{"compound": "Sr2P2O7", "space_group": "C2/m", "method": "HSE06 hybrid DFT", "energy of formation [eV/atom]": -2.9}
{"compound": "hexagonal Sn₂PbSi", "space_group": "#187", "method": "HSE12s", "calculated band gap [eV]": 0.0}
{"compound": "rhombohedral AgCd₂Ga", "space_group": "#160", "method": "DFT (PBEsol)", "remark": "without LO-TO splitting", "top optical phonon [cm-1]": 172}
{"compound": "rhombohedral Ti₂VMo₂", "space_group": "#166", "method": "r2SCAN meta-GGA", "resistivity from phonons at 300 K (in the basal plane) [μΩ cm]": 57.79, "resistivity from phonons at 300 K (along c) [μΩ cm]": 52.72, "electron-phonon coupling constant λ": 1.034, "electrons' mean free path at 300 K [nm]": 1.653}
{"compound": "cubic HfRu₂Si", "space_group": "#225", "method": "HSEsol", "calculated smallest direct gap [eV]": 0.907}
{"compound": "monoclinic Co₂AlNi₂", "space_group": "#12", "method": "SevenNet-0 (machine-learned potential)", "shear modulus (Hill average) [GPa]": 61.48, "Young's modulus (Hill average) [GPa]": 167.1, "Poisson's ratio (Hill average)": 0.359, "longitudinal speed of sound in a polycrystal [km/s]": 5.981, "transverse speed of sound in a polycrystal [km/s]": 2.808, "elastic Debye temperature [K]": 421.0}
{"compound": "hexagonal Y₂ScAl₆", "space_group": "#191", "method": "DFT (PBEsol)", "elastic constant C33 [GPa]": 106.2, "elastic constant C44 [GPa]": 78.00, "Poisson's ratio (Hill average)": 0.192, "longitudinal speed of sound in a polycrystal [km/s]": 6.789, "transverse speed of sound in a polycrystal [km/s]": 4.193, "elastic Debye temperature [K]": 510.3}
{"compound": "Y4Bi3Sb", "space_group": "Cmmm", "method": "OFR2", "energy of formation [eV/atom]": -1.1}
{"compound": "ScAlO3", "space_group": "P21/m", "method": "r2SCAN meta-GGA", "remark": "doubtful", "hole mass (harmonic mean over directions) [m_e]": 2.259}
{"compound": "rhombohedral Rh₂PtCuAl₄", "space_group": "#166", "method": "HISS", "calculated band gap [eV]": 0.0}
{"compound": "tetragonal Na₂ZnSiS₄", "space_group": "#82", "method": "DFT (PBEsol)", "bulk modulus [GPa]": 36}
{"compound": "hexagonal Ti₂CuAg₃", "space_group": "#187", "system": "+1.5% (112̄0) biaxial strain", "method": "HSE06 hybrid DFT", "density of states within about 0.2 eV of the Fermi level [states/eV per atom]": 0.579, "energy relative to the unstrained cell [meV/atom]": 4.238, "mean in-plane stress, positive in tension [GPa]": 2.607}
{"compound": "Ba3HfSn2O9", "space_group": "P-3m1", "method": "DFT (PBEsol)", "lowest optical phonon at the zone centre (negative if imaginary) [cm⁻¹]": 93.50, "mean electronic relative permittivity": 4.671, "mean lattice thermal conductivity at 300 K [W/(m K)]": 4.911, "lattice thermal conductivity across the c axis at 300 K [W/(m K)]": 5.081, "lattice thermal conductivity along the c axis at 300 K [W/(m K)]": 4.572, "mean lattice thermal conductivity at 300 K with a single isotope of each element [W/(m K)]": 4.932}
{"compound": "cubic ScZn₂", "space_group": "#227", "method": "PET-MAD-S 1.6 (machine-learned potential)", "volume [Å³/atom]": 16}
{"compound": "trigonal Cd₅HgSe₄Te₂", "space_group": "#156", "system": "+4.5% uniaxial deformation along [112̄0]", "method": "r2SCAN meta-GGA", "remark": "without LO-TO splitting", "top optical phonon [cm-1]": 190}
{"compound": "Ba2TlTaO6", "space_group": "Fm-3m", "method": "LAK", "calculated smallest direct gap [eV]": 2.906}
{"compound": "rhombohedral LiYSSe", "space_group": "#160", "method": "DFT (PBEsol)", "remark": "without LO-TO splitting", "top optical phonon [cm-1]": 293}
{"compound": "monoclinic GaAlInB₂N₅", "space_group": "#8", "system": "-2.4% (001) biaxial strain", "method": "GW (G0W0@r2SCAN)", "calculated band gap [eV]": 3.3}
{"compound": "monoclinic PtS₂", "space_group": "#12", "lab value": "PtS2 (P-3m1): band gap 0.7 eV (powder, quoted from Hulliger)", "method": "sX-LDA", "calculated band gap [eV]": 0.6}
{"compound": "monoclinic MgCdSn₂SbAs₃", "space_group": "#8", "method": "PET-OMat-S (machine-learned potential)", "bulk modulus [GPa]": 42}
{"compound": "cubic Ni₂SnGe₃", "space_group": "#224", "method": "HSE06 hybrid DFT", "remark": "doubtful", "density of states within about 0.4 eV of the Fermi level [states/eV per atom]": 0.266}
{"compound": "AgTl4AlSe8", "space_group": "P-42m", "method": "optB86b-vdW", "energy of formation [eV/atom]": -0.2}
{"compound": "rhombohedral ZrTi₃Te₈", "space_group": "#166", "method": "HSE06+D3(BJ)", "calculated band gap [eV]": 0.0}
{"compound": "B4N3P", "space_group": "Pm", "method": "r2SCANh", "calculated smallest direct gap [eV]": 2.561}